compound & symmetry & case & theory & remark & result & measured \\
\hline
trigonal W₃S₂Se₄ & P3m1 & - & GFN1-xTB (tight binding) & doubtful: it relaxed to a cell whose proportions differ from the given one's by over 8% & mean atomic volume 18.7 Å³ per atom & - \\
tetragonal TaMnPd₂ & I4/mmm & - & PBEsol & not the ground state; doubtful & magnetocrystalline anisotropy per atom (positive favours an easy axis over an easy plane) -0.966 meV atom⁻¹ & - \\
rhombohedral K₄HgP₂ & R-3m & ε_biax = -0.5% in the (11-20) plane & PBEsol & - & mean atomic volume 34.7 Å³ per atom & unstrained K4HgP2 (R-3m): volume 35.78 Å³/atom (diffraction) \\
orthorhombic Nb₂Rh₃ & Immm & - & PET-MAD-S 1.6 (machine-learned potential) & - & lowest optical phonon frequency at Γ (imaginary shown as negative) 84.14 cm^-1 & - \\
rhombohedral Mo₂O₃ & R-3c & - & PBEsol & - & mean density of states in a window of roughly ±0.2 eV centred on E_F 0.157 states/eV per atom & - \\
CF₄ phase II & - & ε_biax = +0.5% in the (001) plane & rVV10 & - & mean atomic volume 12.7 Å³ per atom & unstrained CF4 (C2/c): volume 13.28 Å³/atom (diffraction) \\
rhombohedral InScZnO₄ & R3m & ε_biax = +2% in the (0001) plane & WC & - & electron effective mass m* 0.25 mₑ & - \\
orthorhombic PuCo₂Si₂ & Fmmm & under uniaxial strain of +1.5% in the [100] direction & PBEsol & - & mean density of states in a window of roughly ±0.4 eV centred on E_F 1.760 states/eV per atom; max. atomic spin moment m_s 4.637 μB; E_strain 2.628 meV atom⁻¹; longitudinal stress in uniaxial tension (+) or compression (−) 3.893 GPa & - \\